## m-ZrO2
DFT-r2SCAN results
theoretical bandgap energy: 4.2 eV
experiment: band gap 5.5 eV

## BaSr4O5 [Immm], neutral O vacancy (site 2 of 3), 30-atom cell, from the pure elements
PBEsol+D3(BJ) results
remark: doubtful: it includes the strain energy of another functional's geometry
ΔE_f: 7.1 eV

## Mo3InSe3 [P63/m], Cl substituting for Se, 16.7% Cl
DFT-r2SCAN results
unit cell dimension a: 9.030 Å
unit-cell parameter c: 4.487 Å
average bond length at the dopant site (4 nearest neighbors): 2.650 Å
relative change in mean atomic volume: -0.089 %

## GaAl3B2N6 [Cm], neutral B vacancy (site 2 of 2), 36-atom cell, from the pure elements
DFT (LDA) results
remark: doubtful: it includes the strain energy of another functional's geometry
ΔE_f: 7.3 eV

## Cd4Hg2SSe5 [Cm, No. 8], neutral missing Cd atom (VCd) (site 1 of 4), 36-atom supercell, elemental reference states
PET-MAD-S 1.6+D3(BJ) (machine-learned potential) results
ΔE_f: 3.1 eV

## Au3Ag5 [P-6m2, No. 187], neutral missing Ag atom (VAg) (site 2 of 3), 24 atoms per supercell
DFT-PBE results
average DOS within approximately ±0.4 eV of the Fermi level: 0.291 states/eV per atom

## LaNi4Ga [P-6m2, No. 187]
DFT-PBEsol results
mean atomic volume: 14 Å3/atom

## GaS [P63mc, No. 186], free-standing 2D crystal, 3-layer-thick film
r2SCAN+D3(BJ) results
ionization energy: 6.0 eV
experiment: GaS (P63/mmc): ionisation energy 6.5 eV

## C15 HfZn2 [Fd-3m, No. 227], neutral Hf-on-Zn antisite defect (HfZn), 24 atoms per supercell
DFT-r2SCAN results
average DOS within approximately ±0.4 eV of the Fermi level: 0.848 states/eV per atom

## C15 YNi2
DFT-r2SCAN results
average DOS within approximately ±0.4 eV of the Fermi level: 0.637 states/eV per atom

## ordered In0.75Ga0.25P [Pmm2, No. 25], Mg-for-In substitution (MgIn) (site 2 of 2), (001)-oriented, in-plane biaxial strain of +1.5%, 1 of 12 sites doped
DFT-PBEsol results
unit cell dimension a: 4.134 Å
length of lattice vector b: 8.286 Å
unit-cell parameter c: 5.655 Å
average bond length at the dopant site (4 nearest neighbors): 2.528 Å
relative change in mean atomic volume: -0.401 %

## PdNiSi2 [Pmn21, No. 31], (010) face, slab thickness = 16.1 Å
vdW-DF results
E_surf: 1.5 J/m^2

## ScGe2SbTe5 [P3m1, No. 156], neutral missing Te atom (VTe) (next to 6 Ge), 36-atom supercell, elemental reference states
DFT (LDA) results
ΔE_f: 2.7 eV

## Ti2CO [R-3m, No. 166], (11-20) face, slab thickness = 9.0 Å
DFT-PBEsol results
mean NN distance: 2.055 Å
film thickness t from the outermost nuclear positions: 7.600 Å
minimum atomic pair distance r_min: 2.008 Å

## ordered AlAs0.5Sb0.5 [P3m1, No. 156], neutral As-on-Sb antisite defect (AsSb) (site 3 of 3), 48-atom supercell, elemental reference states
DFT (LDA) results
remark: doubtful: it includes the strain energy of another functional's geometry
ΔE_f: -0.6 eV

## W5Mo2 [C2/m, No. 12], (001) face, slab thickness = 15.8 Å
EAM (force field) results
E_surf: 2.7 J/m^2

## Ba2IrO4, (001) thin film, approximately 13 Å thick, indexed in the ordered unit cell, with Pb on the outermost Ba sites
DFT (LDA) results
theoretical bandgap energy: 0.0 eV

## ZrAl3 [C2/m], Ge substituting for Al (site 3 of 3), 1 in 24
MACE-MPA-0 (machine-learned potential) results
substitution energy: 0.3 eV

## InGaAlAs3 [Imm2]
rSCAN results
remark: doubtful: it includes the strain energy of another functional's geometry
formation energy from the elements: -0.5 eV/atom

## ordered Ge0.8Si0.2 [C2/m, No. 12], As-for-Ge substitution (AsGe) (site 4 of 4), 1 out of 24
PW91 results
remark: doubtful: it includes the strain energy of another functional's geometry
substitution energy: 0.4 eV

## NbWCo4 [F-43m, No. 216], neutral W-on-Nb antisite defect (WNb), 24-atom supercell, elemental reference states
MACE-MPA-0 (machine-learned potential) results
ΔE_f: 0.5 eV

## Cs2RbI3 [I4/mmm, No. 139], neutral Cs-on-Rb antisite defect (CsRb), 30-atom supercell, elemental reference states
DFT (LDA) results
ΔE_f: -0.2 eV

## orthorhombic TiNiSi [Pnma, No. 62]
DFT-PBEsol results
theoretical bandgap energy: 0.0 eV

## CsRbKCrF6 [F-43m, No. 216]
DFT-HSE06 results
theoretical bandgap energy: 6.0 eV